{"compound": "Ce2CuAgO2S2", "space_group": "P21/m, No. 11", "system": "2 + 2 superlattice", "method": "HSE06 hybrid DFT", "net moment [μB/atom]": 0.25}
{"compound": "4H-germanium carbide", "space_group": "P63mc, No. 186", "method": "HSE06 hybrid DFT", "density [g/cm³]": 5.943, "mean distance to the nearest neighbour [Å]": 1.971, "lattice constant a [Å]": 3.218, "lattice constant c [Å]": 10.55, "mean distance from Ge to its 4 nearest neighbours [Å]": 1.973}
{"compound": "TiSnS4", "space_group": "C2/m, No. 12", "method": "r2SCAN+D3(BJ)", "density [g/cm³]": 3.833, "mean distance to the nearest neighbour [Å]": 2.470, "lattice constant a [Å]": 13.09, "lattice constant b [Å]": 3.532, "lattice constant c [Å]": 6.229, "β of the conventional cell [°]": 117.5}
{"compound": "NiPdB", "space_group": "P4/mbm, No. 127", "system": "1 + 1 superlattice", "method": "SOGGA11", "density of states within about 0.4 eV of the Fermi level [states/eV per atom]": 0.630}
{"compound": "ordered HfZrCSe0.5S0.5", "space_group": "P-6m2, No. 187", "system": "1 + 1 superlattice", "method": "DFT (PBEsol)", "theoretical band gap [eV]": 0.00}
{"compound": "La2AlFeO6", "space_group": "R-3m, No. 166", "system": "2 + 2 superlattice", "method": "r2SCAN meta-GGA", "remark": "doubtful: it includes the strain energy of another functional's geometry", "energy of formation [eV/atom]": -3.08}
{"compound": "Pd2AgHg", "space_group": "P4/mmm, No. 123", "method": "HSE12s", "volume [Å³/atom]": 16.9}
{"compound": "Mg2ZnAl2", "space_group": "P2/m, No. 10", "method": "DFT (PBEsol)", "theoretical band gap [eV]": 0.00}
{"compound": "LiMgPdSn-type MnFeCoGa", "system": "1 + 1 superlattice", "method": "DFT-LDA", "density of states within about 0.4 eV of the Fermi level [states/eV per atom]": 0.912, "spin polarisation near the Fermi level [%]": 69.46, "largest spin moment on one atom [μB]": 2.247}
{"compound": "BaMg3Ag2", "space_group": "P6/mmm, No. 191", "method": "PET-OMat-S (machine-learned potential)", "shear modulus (Hill average) [GPa]": 16.01, "Young's modulus (Hill average) [GPa]": 41.84, "elastic constant C11 [GPa]": 51.89, "elastic constant C12 [GPa]": 24.73, "elastic constant C13 [GPa]": 27.16, "elastic constant C33 [GPa]": 66.03}
{"compound": "rock-salt tantalum carbide", "space_group": "Fm-3m, No. 225", "method": "DFT (PBEsol)", "density of states within about 0.4 eV of the Fermi level [states/eV per atom]": 0.311, "shear modulus (Hill average) [GPa]": 232.1, "Young's modulus (Hill average) [GPa]": 569.0, "elastic constant C11 [GPa]": 778.1, "elastic constant C12 [GPa]": 130.1, "elastic constant C44 [GPa]": 185.1, "observed": "shear modulus 216 GPa (room-temperature experiment of Brown et al. 1966), Young's modulus 537 GPa (room-temperature experiment of Brown et al. 1966), C11 595 GPa (B1, single crystal, ultrasonics), C12 150 GPa (B1, single crystal, neutron data), C44 153 GPa (B1, single crystal, ultrasonics)"}
{"compound": "Co2Cu3Pd3", "space_group": "Pmmn, No. 59", "system": "2 + 2 superlattice", "method": "DFT (PBEsol)", "volume [Å³/atom]": 12.5}
{"compound": "HfPtCo2Ni2", "space_group": "Imm2, No. 44", "system": "3 + 3 superlattice", "method": "DFT (PBEsol)", "density of states within about 0.4 eV of the Fermi level [states/eV per atom]": 1.217, "spin polarisation near the Fermi level [%]": -45.74, "largest spin moment on one atom [μB]": 1.411}
{"compound": "Cs2CaMgSb2", "space_group": "P-4m2, No. 115", "method": "HSE06 hybrid DFT", "hole mass (harmonic mean over directions) [m_e]": 0.778}
{"compound": "ordered TiCoSi0.5Ge0.5", "space_group": "Pmc21, No. 26", "system": "4 + 4 superlattice", "method": "r2SCAN meta-GGA", "density [g/cm³]": 6.601, "mean distance to the nearest neighbour [Å]": 2.405, "lattice constant a [Å]": 3.731, "lattice constant b [Å]": 13.79, "lattice constant c [Å]": 6.147, "mean distance from Si to its 9 nearest neighbours [Å]": 2.476}
{"compound": "Fe2Pt2NiAuCu2", "space_group": "P-4m2, No. 115", "system": "2 + 2 superlattice", "method": "r2SCAN meta-GGA", "energy of formation [eV/atom]": -0.16}
{"compound": "PtSi2", "space_group": "Fm-3m, No. 225", "method": "OFR2", "density of states within about 0.4 eV of the Fermi level [states/eV per atom]": 0.281}
{"compound": "ordered Mg0.75Zn0.25Se0.25S0.25Te0.5", "space_group": "Pmm2, No. 25", "system": "1 + 1 superlattice", "method": "r2SCAN meta-GGA", "mean electron mass [m_e]": 0.23}
{"compound": "HfTiNb4", "space_group": "C2/m", "system": "2 + 2 superlattice", "method": "r2SCAN+SOC", "theoretical band gap [eV]": 0.00}
{"compound": "Ti2CrCo", "space_group": "P4/mmm, No. 123", "method": "DFT (PBEsol)", "volume [Å³/atom]": 13.0}
{"compound": "ordered SnS1.25Se0.5Te0.25", "space_group": "P3m1, No. 156", "method": "r2SCAN+D3(BJ)", "lattice constant a [Å]": 3.751, "lattice constant c [Å]": 24.51, "density [g/cm³]": 5.120, "mean distance to the nearest neighbour [Å]": 2.637, "mean distance from Sn to its 6 nearest neighbours [Å]": 2.657}
{"compound": "LiSePS", "space_group": "Pm, No. 6", "method": "PET-MAD-S 1.6 (machine-learned potential)", "energy of formation [eV/atom]": -0.66}
{"compound": "Ru2Ni4Al2C", "space_group": "P4/mmm, No. 123", "method": "DFT (PBEsol)", "density of states within about 0.4 eV of the Fermi level [states/eV per atom]": 0.776}
{"compound": "Ti2PSe2", "system": "isolated sheet, two layers, parallel, Se over Ti", "method": "DFT-LDA", "density of states within about 0.2 eV of the Fermi level [states/eV per atom]": 0.412}
{"compound": "Pd3Cu2", "space_group": "R-3m, No. 166", "method": "r2SCAN+D3(BJ)-ATM", "energy of formation [eV/atom]": -0.02}
{"compound": "Ni3Pd3Sn2", "space_group": "P21/m, No. 11", "system": "2 + 2 superlattice", "method": "r2SCAN meta-GGA", "mean distance from Ni to its 12 nearest neighbours [Å]": 2.693, "mean distance from Pd to its 12 nearest neighbours [Å]": 2.785}
{"compound": "AgAuIn4", "space_group": "P-6m2", "system": "1 + 1 superlattice", "method": "PET-OMAD-S (machine-learned potential)", "volume [Å³/atom]": 22.2}
{"compound": "HfNi4Hg", "space_group": "F-43m, No. 216", "method": "DFT-LDA", "density of states within about 0.4 eV of the Fermi level [states/eV per atom]": 0.720}
{"compound": "CrRu2ZnGa", "space_group": "Pmmn, No. 59", "system": "2 + 2 superlattice", "method": "DFT (PBEsol)", "density of states within about 0.4 eV of the Fermi level [states/eV per atom]": 0.547, "spin polarisation near the Fermi level [%]": 45.53, "largest spin moment on one atom [μB]": 1.261}
{"compound": "NaAgCdSeS", "space_group": "P3m1, No. 156", "system": "1 + 1 superlattice", "method": "DFT (PBEsol)", "volume [Å³/atom]": 22.2}
{"compound": "In3Ga3P4As2", "space_group": "C222, No. 21", "system": "1 + 1 superlattice", "method": "HSE06 hybrid DFT", "energy of formation [eV/atom]": -0.39}
{"compound": "BaMgCoGa2", "space_group": "P4/mmm", "method": "SOGGA", "theoretical band gap [eV]": 0.00}